When Pb2As2S5 (P21) is measured, the density is 5.61 g/cm³ (dufrénoysite, calculated from X-ray cell). dufrenoysite Pb₂As₂S₅ was studied in r2SCAN+rVV10, where its D_calc equals 5.63 g/cm³, its energy above the lowest-energy combination of other phases equals -11 meV per atom and its cohesive energy Ec equals 3.49 eV/atom.
La₂GaN [No. 12] (no spin) was studied in r²SCAN, where its V/N equals 22.9 A^3/atom.
Within a Pourbaix diagram (r2SCAN, with tabulated energies of ions and oxides), wurtsalt ZnZrN₂ [No. 156] (pH: 7) is found to have a Pourbaix decomposition energy at pH 7 and 1.23 V of 3.01 eV/atom, a dissolved plus gaseous atom fraction on an O- and H-free basis (pH = 7, E = 1.23 V) of 75 % and a volume ratio of oxygen-containing solid products to the parent phase at pH 7 and 1.23 V of 0.7.
Within r²SCAN, the (010) surface of TiGe2 [Cmcm] is found to have a molecular H₂O adsorption energy (DFT, r2SCAN) of -0.74 eV.
The (241) surface of Cu3NiO6 [Cmmm] was studied in r²SCAN (remark: perhaps lowered by a distortion), where its surface formation energy equals 1.01 J/m^2.
Within r²SCAN, the (011) facet of UMoC₂ [No. 62] is found to have a WF of 2.46 eV.
Within r²SCAN, PuIr₃B₂ [No. 191] is found to have a magnetic moment per atom of 0.00 μ_B/atom.
ZnIn2SiAs4 [I-42m] was studied in r2SCAN+rVV10, where its magnetic moment per atom equals 0.00 μ_B/atom.